1. TiSiC<sub>2</sub> (No. 115), uniaxial [001] strain of +2%: r²SCAN energy relative to the unstrained cell 3.447 meV/atom, uniaxial stress, positive in tension 4.869 GPa
2. Ti3Zn2Ge (P4/mmm): PBEsol density of states within about 0.2 eV of the Fermi level 0.921 states/eV per atom, spin polarisation near the Fermi level -2.15 %, shear modulus (Hill average) 47.39 GPa, Young's modulus (Hill average) 126.2 GPa, elastic constant C11 177.7 GPa, elastic constant C12 99.81 GPa
3. CoPd<sub>2</sub>In<sub>2</sub> (No. 156): optPBE-vdW net moment 0.25 μB per atom
4. Y<sub>3</sub>Ag<sub>2</sub>AuCu<sub>3</sub>In<sub>3</sub> (No. 44): r²SCAN volume 19.6 Å³ per atom
5. PdNi<sub>2</sub>AgSn<sub>2</sub> (No. 65), (100) plane strained biaxially by +0.8%: r2SCAN+SOC volume 17.9 Å³ per atom
6. Na<sub>2</sub>PbSnCl<sub>6</sub> (No. 146): B3LYP+SOC bulk modulus 8 GPa
7. ZrTi<sub>2</sub>AlB (No. 123): HSE06 volume 16.7 Å³ per atom
8. Sr<sub>2</sub>Ca<sub>2</sub>Ru<sub>4</sub>SiGe<sub>3</sub> (No. 107), ε<sub>biax</sub> = +2.4% in the (001) plane, all other strains zero: r²SCAN density of states within about 0.4 eV of the Fermi level 0.359 states/eV per atom, energy relative to the unstrained cell 16.01 meV/atom, mean in-plane stress, positive in tension 4.763 GPa
9. Sr<sub>2</sub>CuO<sub>2</sub>Cl (No. 166): HSE06 calculated band gap 4.04 eV
10. cubic lithium bismuthide: ωB97X calculated band gap 4.12 eV [experiment: band gap = 0.7 eV (thermal gap)]
11. Pd5InP (P4/mmm): HSE12+SOC calculated band gap 0.00 eV
12. ordered Mo<sub>0.5</sub>W<sub>0.5</sub>S<sub>3</sub> (No. 85): HSE06 energy of formation -0.37 eV per atom
13. RbAgAu2Se2 (C2/m): r2SCAN+D3(BJ)-ATM hole mass (harmonic mean over directions) 0.442 m_e
14. ZrAu<sub>2</sub>Al (No. 194): r2SCAN+SOC volume 18.4 Å³ per atom
15. B1 potassium fluoride, (111) plane strained biaxially by -1.6%: r²SCAN calculated band gap 6.98 eV [experiment: unstrained KF (rocksalt, Fm-3m): band gap = 10.7 eV]
16. tin telluride (No. 62): PET-OMat-S (machine-learned potential) volume 32.9 Å³ per atom [experiment: SnTe (Fm-3m): volume = 31.55 Å³/atom (diffraction)]
17. D019 Fe<sub>3</sub>Ga (No. 194), (10-10) plane strained biaxially by -0.8%: PET-OMat-S (machine-learned potential) (remark: without LO-TO splitting) top optical phonon 288 cm⁻¹
18. FeCo3Sn8 (P422): PBEsol calculated band gap 0.00 eV
19. tetragonal molybdenum monoboride, (100) plane strained biaxially by +1.6%: HSE06 lowest optical phonon at the zone centre (negative if imaginary) 158.1 cm⁻¹
20. Ba<sub>2</sub>SrIn<sub>2</sub>AsP<sub>3</sub> (No. 8): r²SCAN lattice constant a 16.47 Å, lattice constant b 4.279 Å, lattice constant c 7.805 Å, density 4.855 g/cm³, mean distance to the nearest neighbour 2.797 Å, β of the conventional cell 109.1 °
21. Ca<sub>2</sub>IrRhN<sub>2</sub> (No. 47): vdW-DF (remark: without LO-TO splitting) top optical phonon 866 cm⁻¹
22. AsPS3 (Pc): PET-OMAD-S+D3(BJ) (machine-learned potential) (remark: doubtful: it relaxed to a cell whose proportions differ from the given one's by over 8%) shear modulus (Hill average) 22.57 GPa, Young's modulus (Hill average) 53.51 GPa, highest zone-centre vibration of the computed cell 460.1 cm⁻¹, energy of mixing from As2S3 and P2S3 in the P21/c structure -0.038 meV/atom, Poisson's ratio (Hill average) 0.186
23. Sc2O (P63mc): MACE-MPA-0 (machine-learned potential) (remark: without LO-TO splitting) top optical phonon 359 cm⁻¹
24. Sr<sub>2</sub>ZnBi<sub>2</sub> (No. 36): HISS volume 34.0 Å³ per atom